Crystal & Space group & System & Theory & Volume per atom [A^3/atom] & observed \\
\hline
Ba4In2O & I41/amd, No. 141 & - & r2SCAN+rVV10 & 32.7 & - \\
αII-VO(PO4) & - & - & DFT (r2SCAN) & 11.4 & VO(PO4) (Pnma): volume = 11.87 Å³/atom (diffraction) \\
Nb54N & P4/mmm, No. 123 & spin-paired calculation & DFT (r2SCAN) & 17.8 & - \\
Ba15CdO4F24 & Cm & - & PBE0 & 21.1 & - \\
Zn7Be8NiS16 & P1, No. 1 & - & DFT (r2SCAN) & 16.9 & - \\
ZnHf3N2 & P63/mmc & - & DFT (r2SCAN) & 14.1 & - \\
cubic Laves phase GdRh2 & - & - & DFT (r2SCAN) & 17.7 & - \\
Cs2TiW3O12 & R-3m, No. 166 & - & DFT (r2SCAN) & 15.1 & - \\